GaRh₂Mn (space group Fm3̄m), under uniaxial strain of -1.5% in the [001] direction by PBEsol → volume 13.2 Å³/atom
Mo₅Nb₂W (space group I4/mmm) by PBEsol (remark: without LO-TO splitting) → highest zone-center phonon 278 cm-1
AlInMn (space group Pmmm) by PBEsol → magnetic moment 0.00 μB/atom
Ba3V2O8 (space group R-3m) by HSE06 → volume 15.9 Å³/atom [lab value: volume 15.79 Å³/atom (diffraction)]
Zr₂LaKO₆ (space group P4/mmm) by SevenNet-0 (machine-learned potential) → bulk modulus 159 GPa
AuMoNb₂ (space group Fm3̄m) by HSE06 → formation energy 0.07 eV/atom
Mg₄SSe₃ (space group Cm) by PBEsol → theoretical smallest direct gap 2.580 eV
Sr₂AsBr (space group R3̄m), under biaxial strain of +2.4% in the (0001) plane by PBEsol (remark: without LO-TO splitting) → highest zone-center phonon 148 cm-1
Zn₃AuCa (space group I4mm) by LDA → theoretical band gap 0.00 eV
Ga₂InBSb₃P (space group Cm) by PBEsol → formation energy 0.10 eV/atom
B2 RuTi (space group Pm-3m) by PET-OMAD-S (machine-learned potential) → shear modulus (Hill average) 103.1 GPa, Young's modulus (Hill average) 265.0 GPa, elastic constant C11 396.4 GPa, elastic constant C12 110.9 GPa, elastic constant C44 82.69 GPa, highest zone-centre vibration of the computed cell 282.3 cm⁻¹
In₄AsPBi₂ (space group I4̄), +1.5% equibiaxial strain in (001), other strain components zero by r²SCAN → theoretical band gap 0.00 eV
Mg2ZnO3 (space group P-3m1) by r²SCAN (remark: without LO-TO splitting) → highest zone-center phonon 635 cm-1
InGa3AlN5 (space group Imm2) by PET-OMat-S (machine-learned potential) → bulk modulus 159 GPa
LuKSe₂ (space group P3̄m1), +2% equibiaxial strain in (101̄0), other strain components zero by MGGAC → theoretical smallest direct gap 3.362 eV
GaIn₆P₄As₃ (space group R3m) by r2SCAN+D3(BJ)-ATM → formation energy -0.37 eV/atom